Computed values

At the r2SCAN level, Cd$_{2}$MgS$_{3}$ in #71 (+3% [010]/[001] shear strain) (remark: without LO-TO splitting) shows a highest phonon wavenumber at q = 0 (without LO–TO splitting) of 262 cm^-1.
At the GFN1-xTB (tight binding) level, As$_{5}$Ga$_{4}$In in #160 (remark: without LO-TO splitting) shows a highest phonon wavenumber at q = 0 (without LO–TO splitting) of 256 cm^-1.
According to r2SCAN, F$_{6}$MoNaTl$_{2}$ in #225 (under biaxial strain of +2% in the (111) plane) (remark: without LO-TO splitting) has a highest phonon wavenumber at q = 0 (without LO–TO splitting) of 523 cm^-1.
At the HSE06+D3 level, Al2Te5 in Cmc21 (+1% biaxial strain in the (001) plane) (remark: without LO-TO splitting) shows a highest phonon wavenumber at q = 0 (without LO–TO splitting) of 391 cm^-1.
According to PBEsol, HgS$_{2}$Te$_{2}$Zn$_{3}$ in #160 (remark: without LO-TO splitting) has a highest phonon wavenumber at q = 0 (without LO–TO splitting) of 320 cm^-1.
At the PBEsol level, Au$_{2}$GaMgZn in #156 (remark: without LO-TO splitting) shows a highest phonon wavenumber at q = 0 (without LO–TO splitting) of 279 cm^-1.
At the PBEsol level, Sr2AuN in R-3m (remark: without LO-TO splitting) shows a highest phonon wavenumber at q = 0 (without LO–TO splitting) of 366 cm^-1.
According to PET-MAD-S 1.6 (machine-learned potential), Al$_{3}$AsInSb$_{3}$ in #156 (in the unit cell of InGa$_{3}$AsSb$_{3}$) (remark: without LO-TO splitting) has a highest phonon wavenumber at q = 0 (without LO–TO splitting) of 353 cm^-1.
At the r2SCAN level, Li2PtO3 in C2/m (at 5 GPa) (remark: without LO-TO splitting) shows a highest phonon wavenumber at q = 0 (without LO–TO splitting) of 624 cm^-1.
According to PBEsol, Ba4PbTe5 in I4/mmm (remark: without LO-TO splitting) has a highest phonon wavenumber at q = 0 (without LO–TO splitting) of 129 cm^-1.
According to PET-OMat-S (machine-learned potential), Cu$_{2}$GeMgTe$_{4}$ in #121 (P = 8 GPa) (remark: without LO-TO splitting) has a highest phonon wavenumber at q = 0 (without LO–TO splitting) of 308 cm^-1.
At the r2SCAN level, Mg$_{4}$Se$_{2}$SnTe$_{3}$ in #160 (+2% biaxial (0001) strain at constant perpendicular cell length) (remark: without LO-TO splitting) shows a highest phonon wavenumber at q = 0 (without LO–TO splitting) of 278 cm^-1.
At the PBEsol level, TiVC in Pmn21 (remark: without LO-TO splitting) shows a highest phonon wavenumber at q = 0 (without LO–TO splitting) of 741 cm^-1.
According to PBEsol, AsInSr in #156 (remark: without LO-TO splitting) has a highest phonon wavenumber at q = 0 (without LO–TO splitting) of 166 cm^-1.
According to PBEsol, Be$_{4}$CsP$_{3}$ in #123 (ε_[100] = +2%, uniaxial) (remark: without LO-TO splitting) has a highest phonon wavenumber at q = 0 (without LO–TO splitting) of 601 cm^-1.
According to SevenNet-l3i5 (machine-learned potential), GdAsO4 in I41/amd (remark: without LO-TO splitting) has a highest phonon wavenumber at q = 0 (without LO–TO splitting) of 829 cm^-1. In the lab, it shows a highest zone-centre phonon of 887 cm⁻¹ (polarised Raman).
According to HSE06, InLa$_{2}$O$_{6}$Sc in #148 (remark: without LO-TO splitting) has a highest phonon wavenumber at q = 0 (without LO–TO splitting) of 680 cm^-1.
According to LDA, B1 zirconium monocarbide (under biaxial strain of +1.5% in the (110) plane) (remark: without LO-TO splitting) has a highest phonon wavenumber at q = 0 (without LO–TO splitting) of 454 cm^-1. Measurements on unstrained ZrC (Fm-3m) find a zone-centre TO phonon of 13 THz (zone-centre optical mode, TO and LO not distinguished).
According to PET-OMat-S (machine-learned potential), FeInMn$_{2}$ in #216 (remark: not the ground state; without LO-TO splitting) has a highest phonon wavenumber at q = 0 (without LO–TO splitting) of 251 cm^-1.
According to rVV10, TaWS2Se2 in P3m1 (remark: without LO-TO splitting) has a highest phonon wavenumber at q = 0 (without LO–TO splitting) of 384 cm^-1.
According to GFN1-xTB (tight binding), PbSi$_{5}$Sn$_{2}$ in #111 (ε_[001] = -2.25%, uniaxial) (remark: without LO-TO splitting) has a highest phonon wavenumber at q = 0 (without LO–TO splitting) of 422 cm^-1.
According to HSE06, Zn4Si in I-42m (on the lattice of Au4Si) (remark: without LO-TO splitting) has a highest phonon wavenumber at q = 0 (without LO–TO splitting) of 309 cm^-1.
According to HSE06, AgCuInSc in #216 (under biaxial strain of +2% in the (001) plane) (remark: without LO-TO splitting) has a highest phonon wavenumber at q = 0 (without LO–TO splitting) of 216 cm^-1.
According to r2SCAN, AlCo$_{3}$W$_{2}$ in #65 (under biaxial strain of -3.6% in the (001) plane) (remark: without LO-TO splitting) has a highest phonon wavenumber at q = 0 (without LO–TO splitting) of 462 cm^-1.
According to PBEsol, AgAlCu$_{2}$ in #25 (remark: without LO-TO splitting) has a highest phonon wavenumber at q = 0 (without LO–TO splitting) of 281 cm^-1.
At the r2SCAN level, bismuth oxyselenide in #139 (+3% biaxial (100) strain at constant perpendicular cell length) (remark: without LO-TO splitting) shows a highest phonon wavenumber at q = 0 (without LO–TO splitting) of 406 cm^-1.
According to LDA, L12 Co$_{3}$Ta (remark: without LO-TO splitting) has a highest phonon wavenumber at q = 0 (without LO–TO splitting) of 271 cm^-1.
At the LDA level, F$_{2}$HNa$_{3}$ in #164 (remark: without LO-TO splitting) shows a highest phonon wavenumber at q = 0 (without LO–TO splitting) of 904 cm^-1.
According to r2SCAN, the platinum ruthenium nickel silicide PtRuNi2Si2 in P4mm, no. 99 (remark: without LO-TO splitting) has a highest phonon wavenumber at q = 0 (without LO–TO splitting) of 437 cm^-1.
At the r2SCAN level, F$_{6}$FeMn in #148 (remark: not the ground state; without LO-TO splitting) shows a highest phonon wavenumber at q = 0 (without LO–TO splitting) of 573 cm^-1.
According to CAM-B3LYP+SOC, In$_{2}$O$_{7}$Ti$_{2}$ in #12 (under biaxial strain of -3% in the (001) plane) (remark: without LO-TO splitting) has a highest phonon wavenumber at q = 0 (without LO–TO splitting) of 941 cm^-1.
At the PET-OMat-S (machine-learned potential) level, MoPt$_{3}$ in #59 (under biaxial strain of -0.8% in the (100) plane) (remark: without LO-TO splitting) shows a highest phonon wavenumber at q = 0 (without LO–TO splitting) of 203 cm^-1.